Calculations on AgF2 (Pbca) with HSE06 yield an atomic volume of 14.7 Å³ per atom. Measurements on it find a volume of 13.80 Å³/atom (diffraction). With PBE, we obtain for the hafnium zirconium nitride Hf<sub>2</sub>ZrN<sub>4</sub> (#166) an atomic volume of 12.2 Å³ per atom.